DFT results

hybrid DFT (HSE06) gives TiNb2N3 (Cm) a calculated energy gap of 0.00 eV. r2SCAN0 predicts that MgZn5O6 (P3m1) has a calculated energy gap of 3.79 eV. DD-RSH-CAM gives MgZn5S3Se3 (P3m1) a calculated energy gap of 3.42 eV. hybrid DFT (HSE06) gives B3PAsSb (P3m1) a calculated energy gap of 1.13 eV. DFT-LDA gives ZrNiGe (P4/nmm) a calculated energy gap of 0.00 eV. hybrid DFT (HSE06) gives Sn2SeS (Cm) a calculated energy gap of 1.14 eV. DFT (PBEsol) gives La3YB4S12 (Pm) a calculated energy gap of 1.46 eV. hybrid DFT (HSE06) gives AgSn2 (Fm-3m) (-1.6% biaxial strain in the (111) plane) a calculated energy gap of 0.00 eV. hybrid DFT (HSE06) predicts that V2B3 (Cmcm) ((001) biaxial strain, ε = -1%) has a calculated energy gap of 0.00 eV. evGW@r2SCAN predicts that Li2HgSnSeTe3 (Cm) ([010] axis strained uniaxially by +1.6%) has a calculated energy gap of 1.52 eV. r2SCAN+rVV10 predicts that MgCrO2 (P4/mmm) (remark: not the ground state) has a calculated energy gap of 0.00 eV. hybrid DFT (HSE06) predicts that Y2ZnAl (Immm) has a calculated energy gap of 0.00 eV. DFT-LDA gives MgBiO3 (R-3) a calculated energy gap of 0.94 eV. hybrid DFT (HSE06) predicts that BaAg2Br8 (I422) (remark: doubtful: the run may have ended in a false, metastable or unconverged electronic or spin state) has a calculated energy gap of 0.17 eV. DFT-LDA gives TaRuN (P4/nmm) a calculated energy gap of 0.00 eV. DFT (r2SCAN) predicts that TiOsCoGa (F-43m) has a calculated energy gap of 0.00 eV. DFT (r2SCAN) predicts that CdSnZn2Te4 (C2/m) ((010) biaxial strain, ε = +3%) has a calculated energy gap of 0.00 eV. r2SCAN0 predicts that PtTe2 (platinum ditelluride) (Fd-3m) has a calculated energy gap of 1.00 eV. As measured, PtTe2 (layered 1T, P-3m1) has a band gap of 0.5 eV (monolayer, scanning tunneling spectroscopy). hybrid DFT (HSE06) gives TiAg (Pmma) (+2.4% biaxial strain in the (010) plane, other dimensions held) a calculated energy gap of 0.00 eV. GW (G0W0 from r2SCAN) predicts that AgHg2GaSe2S2 (Cm) has a calculated energy gap of 0.58 eV. revTPSS gives K2HSBr (P21/m) a calculated energy gap of 3.87 eV. HSE06@PBE predicts that antifluorite disodium selenide has a calculated energy gap of 2.93 eV. DFT-LDA gives In2Al2NP3 (Amm2) (-4.5% biaxial strain in the (001) plane, other dimensions held) a calculated energy gap of 0.00 eV. hybrid DFT (HSE06) gives La2AlSi2 (Immm) a calculated energy gap of 0.00 eV. mBEEF gives LaInS3 (Pnma) a calculated energy gap of 2.05 eV. CAM-B3LYP predicts that CdHg3Zn2Se6 (P1) has a calculated energy gap of 3.08 eV. DFT (r2SCAN) gives YAgS2 (P212121) (in the unit cell of YAgSe2) a calculated energy gap of 2.50 eV. hybrid DFT (HSE06) predicts that Mg4ZnS3Se2 (R3m) (biaxially strained by +1% in the (0001) plane, cell otherwise fixed) has a calculated energy gap of 3.19 eV. HSE12s predicts that InGaNAs (R3m) has a calculated energy gap of 0.00 eV. revPBE0 gives InGa2AlP4 (I-4) a calculated energy gap of 3.03 eV. hybrid DFT (HSE06) predicts that L12 Fe3Pt ((111) biaxial strain, ε = -1.5%) has a calculated energy gap of 0.00 eV. HSEsol predicts that PdNiAgSn (I-4m2) (on the lattice of PdNiCuSn) has a calculated energy gap of 0.00 eV.